Compound; Symmetry; Case; Method; Remark; Result; measured
Ca4TeSe3; R3m; -; DFT-r2SCAN; -; enthalpy of formation -1.9 eV atom⁻¹; -
M-fergusonite dysprosium orthotantalate; -; -; DFT-HSE06; 4f moments left out; magnetization M 0.0 Bohr magnetons per atom; -
In₂BiP; #122; (101)-oriented surface; r²SCAN+rVV10; -; surface energy σ 0.7 J/m²; -
Pb4SnTeS4; R3m; -; r²SCANh; -; magnetization M 0.0 Bohr magnetons per atom; -
SrCaCuO3; Imm2; -; derived from displacements and Berry phases for the dielectric response (r²SCAN+U); -; ω_min of the polar optical modes 108 cm-1; -
Hg₂ZnS₃; #44; -; r²SCAN+rVV10; -; magnetization M 0.0 Bohr magnetons per atom; -
dirubidium tungstate; #12; -; DFT-r2SCAN; -; "shear modulus 10 GPa; elastic modulus 27 GPa"; -
YPt₂Zn₄; #136; -; DFT-r2SCAN; -; "√⟨v_F²⟩ 7.03 10⁵ m/s; Drude plasma frequency for E ∥ a 4.60 eV; plasma frequency along the b axis 4.60 eV; plasma energy along the c direction 5.91 eV"; -
Ta₂V₃Si; #194; (11-21)-oriented surface; DFT-r2SCAN; -; surface energy σ 2.7 J/m²; -
AgSn4; Ccce; -; DFT-r2SCAN; -; computed bandgap energy 0.0 eV; -
AsSe₂; #4; temperature: 600, bands: hse06, carriers: electrons, doping: 19; strained cells' levels (r²SCAN, without spin-orbit coupling); -; deformation potential Ξ of the conduction band 2.6 eV; -
ordered CuIn₀.₅Al₀.₅SeS; #1; -; DFT-HSE06; -; magnetization M 0.0 Bohr magnetons per atom; -
beta-lead(IV) oxide; #136; -; DFT-r2SCAN; -; "volumetric mass density 9.35 g/cm^3; decomposition energy ΔEd (compound minus competing phases) -38 meV atom⁻¹; cohesive energy Ec 3.76 eV atom⁻¹; total DOS at the Fermi energy 0.045 per eV per atom"; density 9.375 g/cm³ (β, single crystal), cohesive energy 3.34 eV per atom (heats of formation)
BaMgSb₂; #139; -; r²SCAN+rVV10; -; enthalpy of formation -0.9 eV atom⁻¹; -
Pb4SnTe5; R-3m; -; r²SCAN+rVV10; -; max. principal κL (300 K, BTE, r2SCAN) 1.14 W m-1 K-1; -
B2 TiNi; Pm-3m; -; DFT-r2SCAN; -; magnetization M 0.0 Bohr magnetons per atom; -
RbCuBr₂; #15; -; r²SCAN+rVV10; -; "shear modulus 6 GPa; elastic modulus 15 GPa"; -
YMoN₂; #62; temperature: 300, mass of: Mo, mass: 183.8; Boltzmann equation in r²SCAN, with Mo's mass set to 183.8; "without scattering by electrons; metallic, and in good metals electrons carry most of the heat; the lattice part leaves out scattering by electrons, so may be too high"; "b-axis lattice thermal conductivity at room temperature (BTE, r2SCAN) with the atomic mass of one element changed 29.11 W m-1 K-1; κph ∥ c (300 K, phonon BTE, DFT-r2SCAN, modified mass for one element) 13.87 W m-1 K-1"; -
V₂F₇; #74; -; DFT-HSE06; -; computed bandgap energy 2.7 eV; -
AuInS₂; #194; -; Boltzmann equation in r²SCAN; -; "ratio of coherence conductivity κc to total lattice thermal conductivity κL at room temperature (BTE with the r2SCAN functional) 1.40 %; r2SCAN Boltzmann-transport lattice thermal conductivity anisotropy (highest/lowest direction) at room temperature 2.34; smallest principal value of the lattice thermal conductivity tensor at room temperature from the Boltzmann transport equation with r²SCAN 5.58 W m-1 K-1; mean phonon Γ/ω at room temperature (r2SCAN BTE) 1.72 %; orientationally averaged κ_lat at room temperature from r2SCAN 8.08 W m-1 K-1"; -
Sc₄GeTe₄; #72; -; r²SCAN+rVV10; -; enthalpy of formation -1.2 eV atom⁻¹; -
BaSm₂CoO₅; #71; -; r²SCAN+U; -; atomic volume 15 Å³/atom; volume 14.54 Å³/atom (diffraction)
Sr₂MgOsO₆; #87; -; DFT-r2SCAN; -; "volumetric mass density 6.61 g/cm^3; decomposition energy ΔEd (compound minus competing phases) -50 meV atom⁻¹; cohesive energy Ec 5.50 eV atom⁻¹; total DOS at the Fermi energy 0.34 per eV per atom"; -
NaMgBO₃; #15; -; DFT-HSE06; -; computed bandgap energy 5.7 eV; -